First-principles data

According to r2SCAN meta-GGA, NdNi4B in Imma has a volume of 12.6 Å³ per atom. When NdNi4B (Imma) is measured, the volume is 12.88 Å³/atom (diffraction).
According to r2SCAN meta-GGA, SrMgPt in P4/nmm has a volume of 24.5 Å³ per atom.
According to r2SCAN meta-GGA, Rb2Pd3Se4 in Fmmm has a volume of 27.5 Å³ per atom.
According to r2SCAN meta-GGA, BaFe2B2 in I4/mmm has a volume of 15.6 Å³ per atom.
At the HSE06 hybrid DFT level, Mg2PI in Pna21 shows a volume of 30.3 Å³ per atom.
At the r2SCAN meta-GGA level, Zn2NiO4 in P4_122 shows a volume of 10.0 Å³ per atom.
According to r2SCAN meta-GGA, AlV3O6 in R-3 has a volume of 9.9 Å³ per atom.
According to r2SCAN meta-GGA, Ta5C4H in I4/m has a volume of 10.9 Å³ per atom.
At the r²SCAN+U level, orthorhombic LiCuVO4 shows a volume of 10.1 Å³ per atom. In experiments on LiCuVO4 (Imma), the volume is 10.29 Å³/atom (diffraction).
According to DFT (PBEsol), La4Al2N3 in P-3m1 has a volume of 20.8 Å³ per atom.
At the r2SCAN meta-GGA level, Zr2SiAs in P6_3/mmc shows a volume of 20.5 Å³ per atom.
At the r2SCAN meta-GGA level, LiRhAl2 in R-3m shows a volume of 13.6 Å³ per atom. In the lab, LiRhAl2 (Fm-3m) shows a volume of 13.35 Å³/atom (diffraction).
According to r²SCAN+rVV10, KGaTa3WTe4 in Immm has a volume of 26.7 Å³ per atom.
At the rev-vdW-DF2 level, PbS in P-6m2 shows a volume of 26.7 Å³ per atom. As measured, PbS (Fm-3m) has a volume of 25.86 Å³/atom (120 K, diffraction).
At the r2SCAN meta-GGA level, Sr4NiPd3B4N4 in P-42m shows a volume of 14.4 Å³ per atom.
At the r2SCAN meta-GGA level, Ir9Zn5GaSi3 in P4mm shows a volume of 13.3 Å³ per atom.